Computed values

| formula | symmetry | case | theory | volume [Å³/atom] | lab value |
|---|---|---|---|---|---|
| HfMo6P4 | P-6m2 | at 6 GPa | MACE-MPA-0 (machine-learned potential) | 14.1 | - |
| TiP2O6F2 | P-3 | at 0.5 GPa | SevenNet-0+D3(BJ) (machine-learned potential) | 12.9 | - |
| hexagonal CuSiTi | P6_3/mmc, #194 | - | r²SCAN | 13.6 | - |
| Pb5HgSe6 | C2/m | -0.75% biaxial strain in the (001) plane | HSE | 28.3 | - |
| rhombohedral PdTa | R-3m, #166 | - | HISS | 16.3 | - |
| rhombohedral Nb2O8Pb3 | R-3m, #166 | - | GGA-PBEsol | 15.9 | - |
| tetragonal Au2GaInS4 | I-42m, #121 | - | r²SCAN | 22.6 | - |
| tetragonal CHf2N | P4/mmm, #123 | - | PET-OMat-S (machine-learned potential) | 12.1 | - |
| hexagonal O2Si | P6_322, #182 | uniaxial [11-20] strain of -0.8% | HSE | 15.9 | unstrained O2Si (P3121): volume 12.62 Å³/atom (diffraction) |
| Ti6CrCo5 | Cmmm | - | GGA-PBEsol | 12.7 | - |
| perovskite FeO3Sr | - | - | MACE-MPA-0 (machine-learned potential) | 12.1 | - |
| monoclinic Ba2H3N3Sr4 | C2/m, #12 | - | HSE | 20.7 | - |